Computed values

- BeHgSi2As4 [I-4, #82], (100) surface: r2SCAN+rVV10 ionization energy 5.16 eV
- Ru2PtGa4 [I4/mmm, #139]: r²SCAN volume 14.0 Å^3/atom
- Cu2ZnSiSe4 [P-42m]: SCAN E_form -0.43 eV per atom
- LiIrPd3CdZn2 [Cmme, #67]: r²SCAN E_form -0.39 eV per atom
- HgIn2SnP4 [I-42m]: r2SCAN+rVV10 volume 25.3 Å^3/atom
- Ba2WRe2O12 [C2/c]: r²SCAN shear modulus 15 GPa, E-modulus 38 GPa
- MnCo4Pt3 [R-3m, #166]: r²SCAN volume 13.2 Å^3/atom
- Mo13Se25 [R3, #146]: r²SCAN calculated density 6.38 g/cm³, decomposition energy ΔEd (compound minus competing phases) 45 meV per atom, cohesive energy 4.28 eV per atom
- Sc7HfV7O29(CO3) [Cm, #8]: HSE06 E_form -2.91 eV per atom
- Ca2SnGeTe4 [R-3m, #166]: r²SCAN shear modulus 28 GPa, E-modulus 68 GPa
- VS [Pmmn]: r²SCAN volume 15.9 Å^3/atom [expt.: VS (P63/mmc): volume 14.21 Å³/atom (diffraction)]
- ringwoodite (Mg2SiO4), Na interstitial defect: r2SCAN, against HSE06's band edges donor ionization energy 1.23 eV, ionization energy of the deepest defect level, measured from the nearer band edge 1.23 eV
- Tb6Zr6N11 [C2/m], dilute O solute: r²SCAN ΔH_sol(O on N site) -6.82 eV, N-site substitutional solution enthalpy of O at solute saturation -0.02 eV, ΔV per O-for-N substitution -2.5 Å3
- KTaB2O6 [Cmc2_1, #36]: r²SCAN calculated density 3.83 g/cm³, decomposition energy ΔEd (compound minus competing phases) 97 meV per atom, cohesive energy 6.51 eV per atom
- Y2BiScO6 [R-3, #148]: a fit to the RPA's screening (on r2SCAN's bands) range-separation parameter μ 1.38 Å⁻¹
- Ca5Si2O8(O2) [P2_1/c, #14]: HSE06 calculated VBM–CBM gap 4.74 eV
- Ti5N6 [P-4m2]: r²SCAN shear modulus 74 GPa, E-modulus 186 GPa
- NpHO [R-3m, #166]: r²SCAN E_form -2.21 eV per atom
- CH3NH3TlGe2Cl6 [P1, #1]: r2SCAN+rVV10 E_form -0.75 eV per atom
- ZnSbO3F [Cm, #8]: r2SCAN with spin-orbit coupling r²SCAN band gap including spin–orbit coupling 1.56 eV
- Ti7W6O30 [P3]: r²SCAN volume 12.3 Å^3/atom
- Mo3Co2Au3 [P2/m, #10]: r²SCAN E_form 0.17 eV per atom
- NaPtGa2 [Pnma, #62]: r2SCAN+rVV10 calculated density 8.28 g/cm³, decomposition energy ΔEd (compound minus competing phases) -5 meV per atom, cohesive energy 3.83 eV per atom, density of states at the Fermi level 0.26 per eV per atom
- Ti2Os3Ge [P-3m1, #164]: r²SCAN calculated smallest direct band-gap energy Eg,dir 0.39 eV